First-principles data

| compound | space group | case | functional | result | measured |
|---|---|---|---|---|---|
| Sc<sub>2</sub>TiAl<sub>6</sub>(211) slab | I4<sub>1</sub>/amd, #141 | - | r2SCAN | surface energy 1.55 J/m2 | - |
| Pt<sub>4</sub>Cu<sub>5</sub>Zn | P4/m, #83 | - | r2SCAN | density 14.59 g/cm³; energy above competing phases 21 meV/atom; cohesive energy 4.61 eV/atom; states at Fermi level 0.39 per eV per atom | - |
| Al<sub>3</sub>Si<sub>2</sub>AsS<sub>2</sub> | P3m1, #156 | - | HSE06 | volume 22.8 Å³/atom | - |
| Zr<sub>5</sub>C<sub>4</sub> | R-3m, #166 | - | r2SCAN | formation energy -0.91 eV/atom | - |
| BiAlWO<sub>6</sub> | Pna2<sub>1</sub>, #33 | - | r2SCAN | magnetic moment 0.00 μB/atom | - |
| SrPtO<sub>3</sub> | Pnma, #62 | - | a learned potential, on slabs that it relaxed and DFT didn't | mean surface energy of the equilibrium shape, from slabs that a learned potential relaxed and DFT didn't 0.91 J/m²; share of the equilibrium shape on its main form of face, from slabs that a learned potential relaxed and DFT didn't 59 %; flatness of the equilibrium shape, from slabs that a learned potential relaxed and DFT didn't 1.16; elongation of the equilibrium shape, from slabs that a learned potential relaxed and DFT didn't 2.85; sphericity of the equilibrium shape, from slabs that a learned potential relaxed and DFT didn't 0.80 | - |
| β-Be<sub>3</sub>N<sub>2</sub> | - | - | G₀W₀@r²SCAN | theoretical band gap by G0W0 5.46 eV | Be3N2 (Ia-3): band gap = 3.8 eV (film, ellipsometry) |
| MgZnBe<sub>3</sub>Se<sub>3</sub>S<sub>2</sub> | Cmc2<sub>1</sub>, #36 | - | HSE06 | theoretical band gap 3.60 eV | - |
| Ni2Nb9S6 | P-62m | interstitial He | r²SCAN+rVV10 | binding energy of one added He atom 0.03 eV; volume that one added He atom takes up 0.5 Å³; change of the cell's net moment with one He atom added 0.00 μB | - |
| KBiO<sub>3</sub>(100) slab | Fd-3m, #227 | - | r2SCAN | surface energy 0.94 J/m2 | - |
| Ta<sub>3</sub>IrGe<sub>2</sub>C | Fd-3m, #227 | - | PBEsol | formation energy -0.55 eV/atom | - |
| Ca<sub>3</sub>CdO<sub>4</sub> | I4/mmm, #139 | - | r2SCAN | shear modulus 75 GPa; Young's modulus 186 GPa | - |